At the DFT-PBEsol level, orthorhombic Fe₂Co₂PdNi₃ in Pmm2 (biaxially strained by +2% in the (001) plane) shows a magnetization M of 1.39 μB per atom.
According to DFT-r2SCAN, orthorhombic Ca₃Mn₂O₇ in Cmcm (-3.6% uniaxial strain parallel to [001]) has a magnetization M of 0.50 μB per atom.
According to DFT (LDA), cubic MoCo₂ in Fd3̄m has a magnetization M of 0.00 μB per atom.
At the DFT (LDA) level, rhombohedral barium chromate(V) in R3̄m shows a magnetization M of 0.15 μB per atom.
According to DFT (LDA), B2 TiCo in Pm-3m has a magnetization M of 0.00 μB per atom.
At the BLYP level, orthorhombic CoPdB in Ima2 shows a magnetization M of 0.28 μB per atom.
According to DFT-PBE, monoclinic PtNi₃ in P2/m has a magnetization M of 0.52 μB per atom. As measured, Ni0.75Pt0.25 (alloy) has a saturation moment per atom of 0.44 μB.
According to DFT-PBE, rhombohedral LaNdBi₂ in R3̄m (biaxially strained by -1.5% in the (0001) plane) has a magnetization M of 0.78 μB per atom.
According to DFT-PBE, FeCoB2 in P21/m (+1.6% biaxial strain in the (001) plane) has a magnetization M of 0.25 μB per atom.
According to DFT-r2SCAN, monoclinic HgNiAs₂O₇ in C2/c has a magnetization M of 0.18 μB per atom.
At the DFT-PBE level, trigonal V₂W₂SSe₇ in P3m1 shows a magnetization M of 0.14 μB per atom.
At the DFT-r2SCAN level, tetragonal Sr₂ZrRuO₆ in P4/mmm (under an applied pressure of 10 GPa) shows a magnetization M of 0.20 μB per atom.
At the DFT-PBEsol level, tetragonal AgV₂Sb₃ in P4̄m2 shows a magnetization M of 0.33 μB per atom.
According to DFT-PBE, rhombohedral CrVO₃ in R3c (under +1.5% shear between [11̄00] and [112̄0]) has a magnetization M of 0.20 μB per atom.
At the r2SCAN+rVV10 level, trigonal VSTe in P3̄m1 (constrained to the MoSTe lattice) shows a magnetization M of 0.30 μB per atom.
According to DFT-PBEsol, monoclinic Li₃Co₂NiO₆ in C2/m (biaxially strained by +1.6% in the (001) plane) has a magnetization M of 0.08 μB per atom.
At the DFT-PBE level, PtPdFe2 in C2/m shows a magnetization M of 1.57 μB per atom.
At the DFT-PBE level, rhombohedral FeIr in R3̄m (biaxially strained by -3% in the (0001) plane) shows a magnetization M of 0.00 μB per atom.
According to rev-vdW-DF2, tetragonal CdCrO₂ in P4/mmm (remark: not the ground state) has a magnetization M of 0.79 μB per atom.
At the PBE+U level, orthorhombic La₃NiSnO₈ in Cmcm shows a magnetization M of 0.08 μB per atom.
According to DFT-PBE, tetragonal RhNi₂Cu₂ in I4/mmm has a magnetization M of 0.28 μB per atom.
According to DFT-PBEsol, trigonal MnZnSe₂ in P3m1 has a magnetization M of 1.25 μB per atom.
At the DFT-PBE level, tetragonal dicobalt boride in I4/mcm shows a magnetization M of 0.69 μB per atom. In experiments on Co2B (I4/mcm), the saturation moment per atom is 0.5222 μB (single crystal, easy-axis spontaneous magnetization from Arrott-Belov plots).
According to RPBE, tetragonal Ti₃MoRuCo in P4mm (biaxially strained by -1% in the (001) plane) has a magnetization M of 0.06 μB per atom.
At the DFT-PBEsol level, hexagonal ZrFe₆Ge₆ in P6/mmm (ferromagnetic order) shows a magnetization M of 0.81 μB per atom.
According to AM05, monoclinic Pd₃Ni₅ in Pm has a magnetization M of 0.54 μB per atom.
According to DFT-PBE, tetragonal CrCuTe₂ in P4/mmm has a magnetization M of 0.89 μB per atom.
According to TPSS, TiZn2 in P63/mmc (-1.5% uniaxial strain along [11-20], other dimensions held) has a magnetization M of 0.41 μB per atom.
According to DFT-r2SCAN, orthorhombic AgCuCoO₂ in Pnma has a magnetization M of 0.53 μB per atom.
At the DFT-PBE level, NdNiAuSi3 in P-6m2 shows a magnetization M of 0.55 μB per atom.
At the HSEsol level, orthorhombic Nb₂WVO₈ in Cmm2 (-4.5% (001) biaxial strain, out-of-plane dimension fixed) shows a magnetization M of 0.24 μB per atom.
At the DFT-r2SCAN level, cubic Bi₂RuAlO₆ in Fm3̄m (remark: doubtful) shows a magnetization M of 0.11 μB per atom.